Simulation summary

Within r2SCAN+D3(BJ), A15 Mo$_{3}$Sn ((001)-plane biaxial strain: -3%) is found to have a calculated band gap of 0.00 eV. BaCd2S3 [Immm] was studied in HSEsol, where its calculated band gap equals 1.76 eV. Within DD-RSH-CAM, the magnesium cadmium oxide Mg$_{2}$CdO$_{3}$ [#71] is found to have a calculated band gap of 4.72 eV. Within HSE03, La2Au4Zn2GaSn [C222] is found to have a calculated band gap of 0.00 eV. As2 S2 Se1 [#166] was studied in HSE06+D3, where its calculated band gap equals 1.26 eV. Experiment gives As2 S2 Se1 (amorphous) an optical gap of 1.79 eV (298 K, photon energy where absorption coefficient is about 8 cm-1, optical transmission). hexagonal La2O3 [P-3m1] was studied in DD-RSH-CAM+SOC, where its calculated band gap equals 6.36 eV. In experiments on it, the band gap is 5.4 eV (single crystal, optical absorption edge). Y$_{2}$Ru$_{2}$Zn intermetallic [#71] (+3.6% shear, axes [010] and [100]) was studied in r2SCAN+rVV10, where its calculated band gap equals 0.00 eV. Cl1 Cs1 I2 [#166] was studied in PBEsol, where its calculated band gap equals 1.39 eV. Within PBEsol, Cl1 Cs5 I4 [#71] is found to have a calculated band gap of 3.91 eV. Within HSE06, the lead hafnium titanium oxide Pb$_{3}$Hf$_{2}$TiO$_{9}$ [#156] is found to have a calculated band gap of 4.01 eV. NbVAu$_{2}$ intermetallic [#123] ((110)-plane biaxial strain: -0.75%) was studied in optPBE-vdW, where its calculated band gap equals 0.00 eV. the hafnium titanium silicide HfTiSi [#129] (+2.4% strain along the [110] axis, no transverse cell relaxation) was studied in HSE06, where its calculated band gap equals 0.00 eV. Si3GeSn2 [I-4m2] (+3% biaxial strain in the (001) plane) was studied in r2SCANh, where its calculated band gap equals 0.43 eV. MnGa$_{2}$Sn$_{6}$ intermetallic [#189] was studied in HSE12 (remark: not the ground state), where its calculated band gap equals 0.00 eV. Within r2SCAN+D3(BJ), wurtzite ZnTe (uniaxial strain ∥ [0001]: +4.5%) is found to have a calculated band gap of 1.60 eV. As measured, ZnTe (P63mc) has a band gap of 2.3 eV (nanostructure, micro-photoluminescence of single nanowires at room temperature). Ge3 Si4 [#160] was studied in PBEsol, where its calculated band gap equals 0.29 eV. the strontium aluminum oxide SrAl$_{4}$O$_{7}$ [#15] ((001)-plane biaxial strain: +1%) was studied in HSE06, where its calculated band gap equals 5.42 eV. Measurements on SrAl4O7 (C2/c) find an optical gap of 5.11 eV (powder, doped with 15% Dy3+, combustion synthesis, UV absorption). BaMgAu intermetallic [#187] was studied in PBEsol, where its calculated band gap equals 0.00 eV. TiNbMo intermetallic [#74] was studied in r2SCAN, where its calculated band gap equals 0.00 eV. MgHfRuAu intermetallic [#216] was studied in rSCAN, where its calculated band gap equals 0.00 eV. Br1 Fr2 I3 Tl2 [#6] was studied in HSE06, where its calculated band gap equals 3.76 eV. La2 O1 S2 [#72] was studied in GW (G0W0 from r2SCAN), where its calculated band gap equals 2.10 eV. Within r2SCAN+SOC, Ge1 S2 Sc4 Si1 [#119] (constrained to the Y$_{4}$SiGeS$_{2}$ lattice) is found to have a calculated band gap of 0.00 eV. Cs3TlF4 [R3m] (+1% biaxial strain in the (0001) plane) was studied in TM, where its calculated band gap equals 4.02 eV. Within DD-RSH-CAM, the cesium copper antimonide Cs$_{5}$CuSb$_{2}$ [#166] is found to have a calculated band gap of 1.78 eV. Within r2SCAN0, the potassium tantalum fluoride KTaF$_{6}$ [#225] (constrained to the TlTaF$_{6}$ lattice) is found to have a calculated band gap of 9.87 eV. NbWAlCu intermetallic [#25] (constrained to the NbWIrCu lattice) was studied in HISS, where its calculated band gap equals 0.00 eV. the indium aluminum arsenide In$_{3}$AlAs$_{4}$ [#25] was studied in HSE06, where its calculated band gap equals 0.92 eV. As3 B6 P1 Sb2 [#1] was studied in HSE06, where its calculated band gap equals 1.36 eV. S1 Si1 Te1 [#166] ((0001)-plane biaxial strain: -1.5%) was studied in r2SCAN+D3(BJ), where its calculated band gap equals 0.00 eV. Within GW (G0W0 from r2SCAN), the beryllium zinc cadmium telluride BeZnCd$_{4}$Te$_{6}$ [#8] is found to have a calculated band gap of 2.18 eV. Ta$_{3}$Sc$_{2}$Zn intermetallic [#123] was studied in vdW-DF3-opt2, where its calculated band gap equals 0.00 eV.